Calculated properties

| Compound | Method | Remark | Result | measured |
|---|---|---|---|---|
| NaCl-type CaTe | PET-OMat-S (machine-learned potential) | - | bulk modulus 39 GPa | bulk modulus = 42 GPa (powder) |
| beta-CsPbI₃ | rSCAN | doubtful: it includes the strain energy of another functional's geometry | formation energy -1.31 eV/atom | CsPbI3 (Pnma): formation enthalpy = -538.9 kJ/mol, or -1.117 eV/atom (solution calorimetry in DMSO) |